Calculated properties

Measurements on Au (Fm-3m) find a volume of 16.88 Å³/atom (293 K, diffraction). According to DFT (PBE), Au in Fm-3m has a volume of 17.9 Å³ per atom.
At the DFT (PBEsol) level, rhombohedral PbSi₃C₄ in R3m shows a volume of 12.3 Å³ per atom.
At the GFN1-xTB (tight binding) level, 3R-MoSSe in R3m (remark: doubtful: it relaxed to a cell whose proportions differ from the given one's by over 8%) shows a volume of 18.6 Å³ per atom.
At the DFT (PBE) level, orthorhombic Nd₃FeP₂ in Pnma shows a volume of 22.3 Å³ per atom.
At the DFT (PBE) level, cubic BaSrInBiSe₆ in F4̄3m shows a volume of 31.9 Å³ per atom.
At the DFT (PBE) level, orthorhombic MnCu₇Sb₄ in Amm2 (+1% axial strain in the [001] direction) shows a volume of 16.8 Å³ per atom.
As measured, unstrained SiO2 (P6222) has a volume of 13.23 Å³/atom (diffraction). At the MACE-MPA-0 (machine-learned potential) level, high quartz (silica) (-1.5% equibiaxial strain in (101̄0)) shows a volume of 13.8 Å³ per atom.
Measurements on TiS (R-3m) find a volume of 14.86 Å³/atom (diffraction). According to DFT (PBEsol), TiS in P-6m2 has a volume of 14.3 Å³ per atom.